First-principles data

## tetragonal ZnSe2 (space group P-421m)
HSE06 results
calculated minimum direct band gap: 2.43 eV
calculated energy gap including spin-orbit interaction: 1.84 eV

## monoclinic ScVO2(SeO3)2 (space group P21/c), temperature: 900, carriers: electrons, doping: 19
AMSET, without screening, in r2SCAN with spin-orbit coupling results
Seebeck coefficient calculated with AMSET at 900 K and an electron concentration of 10¹⁹ cm⁻³: -586 μV/K

## orthorhombic Zn2GeO4 (space group Pnma)
HSE06 results
calculated minimum direct band gap: 4.01 eV
calculated energy gap including spin-orbit interaction: 4.01 eV
measured: Zn2GeO4 (R-3): band gap 4.68 eV; Zn2GeO4 (willemite, R-3): band gap 4.6 eV

## defect chalcopyrite ZnGa2S4 (103) surface
r2SCAN+rVV10 results
surface energy: 0.82 J/m²

## orthorhombic FeCo2Sn3 (space group Pmma)
r2SCAN results
incompressibility: 102 GPa

## Y2Te3 (space group Fddd)
r2SCAN results
incompressibility: 33 GPa

## monoclinic Pd6Au3In (space group P21/m)
r2SCAN results
spin polarization of the current (negative for minority spin): 0.00 %
minimum directional plasma frequency: 4.22 eV
largest plasma energy ħω_p along any direction: 4.72 eV
ρλ: 14.2 10⁻¹⁶ Ω m²
resistivity–mean free path product along the most favorable axis: 13.0 10⁻¹⁶ Ω m²
ρ0λ along the worst transport axis: 15.9 10⁻¹⁶ Ω m²

## HfNbC2 (space group R-3m)
r2SCAN results
mean atomic volume: 11.8 Å³/atom

## hexagonal Cd4In2O7 (space group P63/mmc)
HSE06 results
calculated Eg: 1.37 eV

## RbMn2Te4 (space group P2/m)
r2SCAN results
remark: the magnetic order is undecided
magnetic moment per atom: 1.01 μB per atom

## Cu2C6N5H4Br (space group Cc)
DD-r2SCANH with spin-orbit coupling results
Eg^dir − Eg (DD-r2SCANH): 0.17 eV

## Rb2CdO2 (space group Pbcn), (100) surface
r2SCAN results
surface energy: 0.35 J/m²

## LaRhTeO6 (space group P-31c), temperature: 300
HSE06 results
HSE06 lattice thermal conductivity κ_lat in the c direction at 300 K from the phonon Boltzmann equation: 6.78 W m-1 K-1

## hexagonal ZnSc4N3 (space group P63/mmc)
r2SCAN, harmonic results
max. phonon freq. (r2SCAN): 606 1/cm
lowest phonon frequency at cell-doubling wave vectors from r2SCAN (negative values denote imaginary modes): 22 1/cm
ratio of upper to lower edge energy of the lowest-energy phonon gap with the r2SCAN meta-GGA (taken as 1 if gapless): 1
harmonic ρc_v(298 K) from r2SCAN: 2.45 MJ/(m³·K)

## Zr4C2O (space group C2/m)
r2SCAN results
formation energy: -1.43 eV per atom

## tetragonal Y2SbTe (space group P4/mmm)
r2SCAN results
formation energy: -1.51 eV per atom

## monoclinic Cs2TiSe4 (space group C2/m)
r2SCAN+rVV10 results
density: 4.14 g/cm³
energy relative to competing phases: 39 meV/atom
cohesive energy (E_coh): 3.74 eV per atom

## cubic Rb2AgTbCl6 (space group Fm-3m)
r2SCAN+rVV10 results
remark: 4f moments left out
magnetic moment per atom: 0.00 μB per atom

## monoclinic Ca2FeN2 (space group C2/m)
HSE06 results
calculated Eg: 1.42 eV

## orthorhombic HfMoGe (space group Pnma)
vdW-DF-cx results
density: 11.44 g/cm³
energy relative to competing phases: -36 meV/atom
DOS at EF: 0.42 per eV per atom

## tetragonal YCu4Zn8 (space group I4/mmm)
fully quasi-harmonic phonons in HSE06 (with r2SCAN's k-mesh correction) results
directionally averaged coefficient of linear thermal expansion at 300 K from HSE06 within the full quasiharmonic approximation: 22.7 ppm/°C

## monoclinic Ga3AsTeSe2 (space group Cm)
rev-vdW-DF2 results
calculated Eg: 0.00 eV

## spinel Sn3N4 (211) surface
r2SCAN results
valence band maximum below the vacuum level: 5.31 eV
measured: Sn3N4 (Fd-3m): ionisation energy 5.9 eV (film)

## rhombohedral HfTi2N2 (space group R-3m)
r2SCAN results
mean atomic volume: 12.2 Å³/atom